Computed values

At the r2SCAN level, the (111) surface of C15 HfNi2 (Fd-3m) (no spin) shows a specific surface energy of 2.3 J m-2. According to HSE06, CsK<sub>2</sub>ScV<sub>2</sub>O<sub>8</sub> (No. 164) has a theoretical smallest direct band-gap energy E<sub>g</sub>,dir of 4.83 eV. According to r2SCAN (on a learned potential's structures, which DFT didn't relax again where its forces were small, with any size correction from that potential's own relaxations), scheelite-type terbium orthotantalate has an E<sub>m</sub> (Cu_i, lowest-barrier path) of 0.898 eV. At the r2SCAN+rVV10 level, AgSbP<sub>2</sub>Te<sub>6</sub> (No. 148) shows a volume of 31 Å^3/atom. According to r2SCAN, TbSe<sub>2</sub> (No. 14) has a formation energy of -1.8 eV per atom. At the r2SCAN+rVV10 level, the (310) surface of AuSi (No. 63) shows a specific surface energy of 0.9 J m-2. At the DD-r2SCANH with spin-orbit coupling level, RbAuSe (No. 63) shows a theoretical band gap E<sub>g</sub> of 3.3 eV. According to r2SCAN, Ce4Rh4Si3 (C2/c) has an rms electron velocity at the Fermi level of 1.32 10⁵ m/s, a plasma frequency ω<sub>p</sub> along a of 1.45 eV, an ω<sub>p</sub> (E ∥ b) of 1.23 eV and a plasma frequency along the c axis of 1.46 eV. According to r2SCAN+rVV10, NbSe2 (Pmmn) has a volume of 22 Å^3/atom. Experimentally, NbSe2 (P-6m2) has a volume of 22.24 Å³/atom (diffraction). According to r2SCAN, La<sub>3</sub>BiO<sub>7</sub> (No. 63) has a formation energy of -2.9 eV per atom. At the r2SCAN+rVV10 level, ScNbNi<sub>2</sub>Sn<sub>2</sub> (No. 122) shows a modulus of rigidity of 80 GPa and an elastic modulus (E) of 201 GPa. According to r2SCANh, TiGeO<sub>4</sub> (No. 65) has a formation energy of -2.6 eV per atom. According to r2SCAN, La<sub>12</sub>Ga<sub>20</sub>O<sub>47</sub>Se (No. 1) has an electronic contribution to the dielectric constant from r2SCAN of 4.10. According to r2SCAN+U, Mn<sub>16</sub>Si<sub>15</sub>O<sub>45</sub>(CO<sub>3</sub>) (No. 1) has a bulk modulus B of 79 GPa. According to r2SCAN, BaSr4O5 (C2/m) has a formation energy of -2.9 eV per atom. At the r2SCAN+rVV10 level, KBiTe<sub>2</sub> (No. 166) shows an equilibrium crystal shape (ECS) elongation of 1.07, an equilibrium morphology flatness of 1, a Wulff-averaged surface energy of 0.32 J m-2 and an E<sub>f</sub> of a 5 nm nanoparticle of -0.627 eV per atom. According to r2SCAN, Ga11Si36C36SbN12 (Cm) has a volume of 11 Å^3/atom. At the G0W0 with spin-orbit coupling level, Cd<sub>3</sub>ZnS<sub>4</sub> (No. 215) shows a theoretical band gap E<sub>g</sub> of 2.6 eV. At the r2SCAN level, the (10-14) surface of ScIn(BO3)2 (R-3) shows an ionization energy of 7.1 eV. At the Slack's formula on r2SCAN's elastic constants level, okayamalite (Ca<sub>2</sub>SiB<sub>2</sub>O<sub>7</sub>) shows a lattice thermal conductivity estimated with the Slack equation at 300 K of 13.6 W/m-K. At the r2SCAN level, Pd<sub>3</sub>Ag<sub>4</sub> (No. 166) shows a volume of 16 Å^3/atom. At the r2SCAN+U+rVV10 level, the (10-1) surface of Cr<sub>2</sub>O(PO<sub>4</sub>) (No. 15) shows a specific surface energy of 1.2 J m-2. According to r2SCAN, CuNi<sub>2</sub>O<sub>4</sub> (No. 227) has a magnetic moment per atom of 0.1 μB/atom. According to r2SCAN, the (102) surface of AgZn2AlSe4 (I-4) has a specific surface energy of 0.4 J m-2.